DFT results

At the PET-OMat-S+D3(BJ) (machine-learned potential) level, MoSTe in Cm shows a volume per atom of 21.0 Å3/atom.

According to Hartree-Fock, tetragonal Cu2ScAlSe4 in I-42m (+1.5% equibiaxial strain in (001)) has a volume per atom of 26.6 Å3/atom.

According to EAM (force field), tetragonal Ti3MoCo2 in P4/mmm has a volume per atom of 15.1 Å3/atom.

At the DFT (LDA) level, tetragonal GaAl2N3 in I-4m2 (-1% equibiaxial strain in (001)) shows a volume per atom of 10.4 Å3/atom.

According to vdW-DF3-opt1, cubic TiAl3 has a volume per atom of 15.6 Å3/atom.

At the PET-OMat-S+D3(BJ) (machine-learned potential) level, tetragonal Cs2TeCl4Br2 in I4/mmm shows a volume per atom of 33.8 Å3/atom.

At the TM level, orthorhombic B4NP2As in Pmm2 shows a volume per atom of 10.5 Å3/atom.

At the DFT (LDA) level, trigonal Hf2ZrS4Te2 in P3m1 shows a volume per atom of 22.7 Å3/atom.

According to DFT-HSE06, orthorhombic MgMnPt2 in Pmmm (at p = 1.5 GPa) has a volume per atom of 15.2 Å3/atom.

According to MACE-MPA-0 (machine-learned potential), tetragonal MgYSc2O in P4/mmm has a volume per atom of 19.9 Å3/atom.

According to DFT-HSE06, La2IrTe in R-3m has a volume per atom of 30.1 Å3/atom.

At the DFT-HSE06 level, monoclinic MgCdZnTe3 in Cm shows a volume per atom of 32.6 Å3/atom.

At the DFT-r2SCAN level, trigonal Ta5ZrCN2 in P3m1 shows a volume per atom of 13.9 Å3/atom.

At the DFT-r2SCAN level, tetragonal K2Li2SSe in P4mm shows a volume per atom of 22.9 Å3/atom.

According to DFT-PBEsol, monoclinic RuGe2 in C2/m (uniaxial strain ε = +0.5% along [100]) has a volume per atom of 15.4 Å3/atom.

According to DFT-r2SCAN, cubic Mn3Ir in Pm-3n (remark: not the ground state) has a volume per atom of 15.0 Å3/atom.

According to DFT-PBEsol, orthorhombic Ca3CdO4 in Pmmm (-1.5% equibiaxial strain in (001)) has a volume per atom of 13.1 Å3/atom.

According to DFT-r2SCAN, trigonal Ga6Sb5N in P31m has a volume per atom of 25.0 Å3/atom.

At the PET-OMAD-S (machine-learned potential) level, trigonal ScGa4AlSb6 in P3m1 shows a volume per atom of 29.6 Å3/atom.

At the HSE12s+SOC level, cubic ZrCu3S4 in P-43m shows a volume per atom of 22.9 Å3/atom.

At the HSE12s level, Sc3RhNi2 in P4/mmm shows a volume per atom of 16.0 Å3/atom.

At the DFT-r2SCAN level, omega-phase Nb (uniaxial strain ε = -1.5% along [1-100]) shows a volume per atom of 18.3 Å3/atom. Experiment gives unstrained Nb (Im-3m) a volume of 18.56 Å³/atom (diffraction).

According to vdW-DF3-opt2, monoclinic BaCu2SiSe2Te2 in C2 has a volume per atom of 26.8 Å3/atom.

At the DFT-HSE06 level, cubic Hf3TaO in Pm-3m shows a volume per atom of 17.5 Å3/atom.

According to DFT-HSE06, monoclinic In2Ga5N4As3 in Cm has a volume per atom of 16.7 Å3/atom.

At the DFT-PBEsol level, monoclinic ordered Sr0.25Ca0.75Ge in Cm shows a volume per atom of 25.0 Å3/atom.

According to SevenNet-0+D3(BJ) (machine-learned potential), monoclinic ordered Cd0.75Hg0.25Se in Cm has a volume per atom of 29.0 Å3/atom.

At the SOGGA level, trigonal FeCoTe2 in P-3m1 shows a volume per atom of 16.4 Å3/atom.

At the GFN1-xTB (tight binding) level, monoclinic Ga4NPAs2 in Pm shows a volume per atom of 20.6 Å3/atom.

At the DFT-r2SCAN level, GaAlN2 in Pmmn (-2% biaxial strain in the (100) plane) shows a volume per atom of 8.5 Å3/atom.

According to DFT-HSE06, tetragonal AuAg in I41/amd has a volume per atom of 17.6 Å3/atom.

At the SevenNet-0 (machine-learned potential) level, tetragonal Pt3Ni2Au in P4/mmm (at p = 2.5 GPa) shows a volume per atom of 14.5 Å3/atom.